Calculations on GdHfTaO6 (space group No. 14) with r²SCAN yield a mass per unit volume of 8.94 g/cc.

With r²SCAN, we obtain for LiScHf4Zr15O39 (space group No. 1) a shear modulus G of 94 GPa and an elastic modulus (E) of 242 GPa.

Calculations on Cd4ZnO5 (space group No. 160) with HSE yield a calculated smallest valence-to-conduction band separation at the same k-point of 1.08 eV. Experimentally, Cd0.8Zn0.2O (alloy, Fm-3m) has an optical gap of 2.52 eV (film, Optical gap).

Calculations on NaMg3Ti7SiO16 (space group P1) with r2SCAN+U yield a shear modulus G of 67 GPa and an elastic modulus (E) of 176 GPa.

Calculations on La4Au2Bi (space group No. 122) with r2SCAN+rVV10 yield a compression modulus of 50 GPa.

Calculations on Y2GaIrW2O12 (space group No. 4) with HSE yield a calculated smallest valence-to-conduction band separation at the same k-point of 2.43 eV.

Calculations on W2B (space group No. 70) with r²SCAN yield a net spin moment of 0.00 μB per atom.

Calculations on Mg4CdS5 (space group No. 82) with r2SCAN+rVV10 yield an E_f of -1.48 eV atom⁻¹.

With r²SCAN, we obtain for CoGe (space group No. 62) a shear modulus G of 99 GPa and an elastic modulus (E) of 244 GPa.

Calculations on CsK3LaBi3S8 (space group R32) with r²SCAN yield a net spin moment of 0.00 μB per atom.

Calculations on LiMgMnIn13GaAs16 (space group P1) with r2SCAN+rVV10 yield a shear modulus G of 26 GPa and an elastic modulus (E) of 67 GPa.

Calculations on CuAu3Be4 (space group No. 146) with r²SCAN yield a compression modulus of 155 GPa.